ordered Ge1.5Si1.5N4 (Pm), ε_[100] = +1.5%, uniaxial
functional: GGA-PBEsol
V/N: 11.5 Å³/atom

HfSi2N4 (Cc), pressurized to 4 GPa
functional: SevenNet-0+D3(BJ) (machine-learned potential)
V/N: 10.5 Å³/atom

Ti3Ge2Si (P6_3/mmc)
functional: GGA-PBEsol
V/N: 17.0 Å³/atom

In2PSb (P3m1), at 1 GPa
functional: LDA
V/N: 28.4 Å³/atom

Co2Nb (Fd-3m)
functional: r2SCAN+rVV10
V/N: 12.3 Å³/atom
experiment: volume = 12.95 Å³/atom (diffraction)

sinoite (disilicon dinitride oxide), ε_biax = +1.2% in the (010) plane
functional: GGA-PBEsol
V/N: 12.2 Å³/atom
experiment: unstrained Si2N2O (Cmc21): volume = 11.76 Å³/atom (diffraction)

ZrSiC2 (P3m1), ε_biax = +1.6% in the (0001) plane
functional: r²SCAN
V/N: 13.6 Å³/atom

Mo2W5 (I4/mmm), ε_biax = +2.4% in the (001) plane
functional: GGA-PBEsol
V/N: 16.2 Å³/atom

SiO2 (I41/amd)
functional: GGA-PBE
V/N: 8.8 Å³/atom
experiment: SiO2 (P3221): volume = 12.54 Å³/atom (diffraction)

Ni3ISn2N (R3m), ε_[1-100] = -1.5%, uniaxial
functional: GGA-PBEsol
V/N: 16.9 Å³/atom

L10 ZnPt, ε_biax = +2% in the (001) plane
functional: GGA-PBE
V/N: 14.8 Å³/atom
experiment: unstrained ZnPt (P4/mmm): volume = 14.40 Å³/atom (diffraction)

B2 TiBe
functional: GGA-PBE
V/N: 12.6 Å³/atom

MoWTaP3 (Cm), ε_biax = -2% in the (100) plane
functional: GGA-PBE
V/N: 14.6 Å³/atom

HgCd4Mg2Se7 (R3m)
functional: GGA-PBEsol
V/N: 27.7 Å³/atom

AlCuAg2 (P4/mmm), pressurized to 16 GPa
functional: EAM (force field)
V/N: 14.2 Å³/atom

EuLaP2O8 (I-4m2)
functional: GGA-PBEsol
V/N: 13.1 Å³/atom